DFT results

1. BaNiSi2 [R3m]: r2SCAN meta-GGA electronic density of states near the Fermi level (within about 0.2 eV) 0.381 states/eV per atom, avg. Fermi velocity vF 4.349 10⁵ m/s, direction-averaged ωp 3.395 eV, intraband plasma energy for polarisation parallel to the basal plane 3.854 eV, Drude plasma energy ħω_p along the c axis 2.205 eV, ⟨ρλ⟩ (orientational average) 23.15 10⁻¹⁶ Ω m²
2. CuAl2-type iron hemiboride, P = 8 GPa: PBEsol+DMFT largest screened d-shell local moment in the paramagnetic phase 0.954 μB, maximum equal-time d-shell moment 1.972 μB, QP mass enhancement 2.258
3. wurtzite indium(III) antimonide [P6_3mc], shear strain of +3% between the [0001] and [1-100] directions: SevenNet-0 (machine-learned potential) (remark: without LO-TO splitting) highest-frequency Γ mode without LO–TO splitting 154 cm⁻¹; vs experimental value: unstrained InSb (zincblende, F-43m): highest zone-centre phonon 179.6 cm⁻¹ (300 K, polarized micro-Raman)
4. B4NP2As [R3m]: GFN1-xTB (tight binding) V/N 10.8 Å^3/atom
5. Ni2AuCu [Cmmm]: r2SCAN meta-GGA V/N 12.7 Å^3/atom
6. Zr2N2O [I4/mmm]: CAM-B3LYP calculated electronic band gap 5.74 eV
7. PdPtF6 [R-3], -0.5% uniaxial strain along [0001]: HSE06 hybrid DFT (remark: doubtful: it relaxed to a cell whose proportions differ from the given one's by over 8%) V/N 14.7 Å^3/atom; vs experimental value: unstrained PdPtF6 (R-3): volume 13.11 Å³/atom (diffraction)
8. SnNbAsO6 [P312]: HSE06 hybrid DFT lowest ω_opt(Γ) (< 0 if imaginary) -209.7 cm⁻¹
9. IrRu3 [Pmmm]: WC electronic density of states near the Fermi level (within about 0.2 eV) 0.957 states/eV per atom, avg. Fermi velocity vF 5.709 10⁵ m/s
10. TaWMo4 [Cmmm], -2% (010) biaxial strain: HSE06 hybrid DFT calculated electronic band gap 0.00 eV
11. ordered Cd0.6Zn0.4Se0.6Te0.4 [Cm]: r2SCAN meta-GGA V/N 28.6 Å^3/atom
12. AgZn2InS4 [I-42m]: HISS calculated Eg^dir 2.758 eV, hole conductivity effective mass (directional harmonic mean) 0.453 m0
13. LaTeF [P-6m2]: DFT (PBEsol) (remark: without LO-TO splitting) highest-frequency Γ mode without LO–TO splitting 260 cm⁻¹
14. AgNiSb2 [P-3m1]: r2SCAN+rVV10 electronic density of states near the Fermi level (within about 0.2 eV) 0.329 states/eV per atom, avg. Fermi velocity vF 7.816 10⁵ m/s, direction-averaged ωp 5.688 eV, intraband plasma energy for polarisation parallel to the basal plane 6.257 eV, Drude plasma energy ħω_p along the c axis 4.334 eV, ⟨ρλ⟩ (orientational average) 13.60 10⁻¹⁶ Ω m²
15. NiCuAg3 [Cm], P = 16 GPa: DFT (PBEsol) V/N 13.1 Å^3/atom
16. ordered HfCuSiAs0.5P0.5 [P4mm]: PET-OMat-S (machine-learned potential) ΔEf -0.58 eV atom⁻¹
17. PtTeO3 [P2_1/m]: r2SCAN+rVV10 V/N 15.6 Å^3/atom
18. Ti2MoAl5 [Pmmm]: r2SCAN meta-GGA ΔEf -0.39 eV atom⁻¹
19. In3Al2NSb4 [Imm2]: r2SCAN meta-GGA electronic density of states near the Fermi level (within about 0.2 eV) 0.066 states/eV per atom
20. ordered Hf0.5Zr1.5Mo3Cr [R3m]: DFT (PBEsol) V/N 16.9 Å^3/atom
21. Nb4Co3Ir [I4/mmm], -1.5% uniaxial strain along [110]: PET-MAD-S 1.6 (machine-learned potential) lowest ω_opt(Γ) (< 0 if imaginary) 58.19 cm⁻¹
22. Cu2HgO4 [I4_1/amd]: PET-OMat-S (machine-learned potential) single-crystal elastic constant C11 145.8 GPa, single-crystal elastic constant C12 30.53 GPa, single-crystal elastic constant C13 28.70 GPa, single-crystal elastic constant C33 41.76 GPa, single-crystal elastic constant C44 13.45 GPa
23. ordered MgS0.5Se0.5 [P-4m2]: HSE06 hybrid DFT calculated electronic band gap 3.86 eV
24. Ta2Se [P4/nmm], uniaxially strained by -2.4% along [110]: r2SCAN+D3(BJ) lowest ω_opt(Γ) (< 0 if imaginary) 42.35 cm⁻¹